Compound; Symmetry; System; Method; Remark; Volume [Å³/atom]; experiment
MgCdZn2O4; Amm2; +0.75% uniaxial strain along [010]; PBE+D4; -; 13.9; -
WFeCu2Sb2; P4mm; -; PET-OMat-S (machine-learned potential); -; 16.5; -
CuW2Ti2; Cm, monoclinic; +2% uniaxial strain along [010]; MACE-MPA-0 (machine-learned potential); -; 15.5; -
baddeleyite-type titanium dioxide; P21/c, monoclinic; -; DFT-PBE; -; 10.0; volume = 8.68 Å³/atom (diffraction)
AlBaSi; P-6m2, hexagonal; -1% biaxial strain in the (0001) plane; r2SCAN+D3(BJ); -; 27.2; -
zinc-blende aluminum arsenide; -; at 4 GPa; DFT-PBE; -; 22.4; AlAs (F-43m) at ambient pressure: volume = 22.67 Å³/atom (diffraction)
SnCu4Mg; F-43m, cubic; -; DFT-PBE; -; 14.8; -
MoNbN2; P3m1, trigonal; -; MACE-MPA-0 (machine-learned potential); -; 12.5; -
NbTiO4; Imm2, orthorhombic; -; DFT-PBEsol; doubtful; 18.0; -
TaSiC2; P63mc; P3m1 order with 50% unlike pairs; PET-OMAD-S (machine-learned potential); -; 12.2; -
NbTi; Pm-3m, cubic; -; DFT-r2SCAN; -; 17.4; -
corundum-type indium oxide; -; -; DFT (LDA); -; 12.6; volume = 12.61 Å³/atom (diffraction)
Ti3TaSi2Ge2; Pmmm, orthorhombic; -; DFT-r2SCAN; -; 15.6; -
AlGa2ScO6; Cm, monoclinic; -; SevenNet-0 (machine-learned potential); -; 11.1; -
osmium tetroxide; C2/c, monoclinic; -; r2SCAN+rVV10; -; 14.7; OsO4 (C2): volume = 16.43 Å³/atom (diffraction)
NaNdZr2O6; Fm-3m; -; DFT-PBE; -; 14.2; -
NiSi2; Fm-3m; -1.2% uniaxial strain along [001]; DFT-PBE; -; 13.4; unstrained NiSi2 (Fm-3m): volume = 13.17 Å³/atom (diffraction)
hydrogen chloride; I4mm, tetragonal; at 3 GPa; rev-vdW-DF2; -; 15.3; HCl (Cmc21) at ambient pressure: volume = 19.77 Å³/atom (diffraction)
ZnLaRbO3; Imm2, orthorhombic; at 2 GPa; MACE-MPA-0 (machine-learned potential); -; 16.2; -
HfW3C2N2; Pmm2; -; PET-OMat-S (machine-learned potential); -; 11.0; -
Ge2Sb2S5; Cm, monoclinic; +1.6% uniaxial strain along [001]; PET-OMAD-S (machine-learned potential); -; 22.7; -
ordered W0.75Mo0.25S0.75Se1.25; Cm, monoclinic; -0.8% biaxial strain in the (100) plane; GFN1-xTB (tight binding); -; 18.0; -
ordered Ga0.5Al0.5; C2/m, monoclinic; +3% biaxial strain in the (001) plane; MACE-MPA-0 (machine-learned potential); -; 17.6; -
ordered Cd0.5Zn0.5F2; Cmmm, orthorhombic; at 9 GPa; PET-MAD-S 1.6+D3(BJ) (machine-learned potential); -; 12.3; -